{"formula": "dhcp palladium", "case": "under biaxial strain of +2% in the (0001) plane", "experimental value": "unstrained Pd (Fm-3m): volume = 14.71 Å³/atom (diffraction)", "xc": "PET-OMat-S (machine-learned potential)", "volume [Å³ per atom]": 16}
{"formula": "FePdCsF5", "sg": "Imma", "xc": "PBE+U", "magnetic moment [μB per atom]": 0.0}
{"formula": "SnO2", "sg": "Cc", "xc": "GGA-PBE", "mean distance from the Sn site to its 4 nearest neighbours [Å]": 1.967}
{"formula": "51R-silicon carbide", "experimental value": "SiC (cubic, beta, F-43m): formation enthalpy = -65.3 kJ/mol, or -0.338 eV/atom (298.15 K)", "xc": "revPBE+D3(BJ)", "remark": "doubtful: it includes the strain energy of another functional's geometry", "formation energy [eV per atom]": -0.3}
{"formula": "Al2NaKTe4", "sg": "I422", "case": "[001] axis strained uniaxially by -1.5%", "xc": "PET-OMAD-S (machine-learned potential)", "volume [Å³ per atom]": 29}
{"formula": "TiO2(B)", "sg": "C2/m", "case": "-3% biaxial strain in the (001) plane", "xc": "rigid-ion Morse (force field)", "remark": "doubtful: it relaxed to a cell whose proportions differ from the given one's by over 8%", "energy relative to the unstrained cell [meV/atom]": 27.06, "mean in-plane stress, positive in tension [GPa]": -12.58}
{"formula": "GaInN2", "sg": "P3m1", "xc": "MACE-MPA-0 (machine-learned potential)", "remark": "without LO-TO splitting", "highest zone-center phonon [cm⁻¹]": 634}
{"formula": "Sn3HgS4", "sg": "R-3m", "xc": "MACE-MPA-0 (machine-learned potential)", "volume [Å³ per atom]": 24}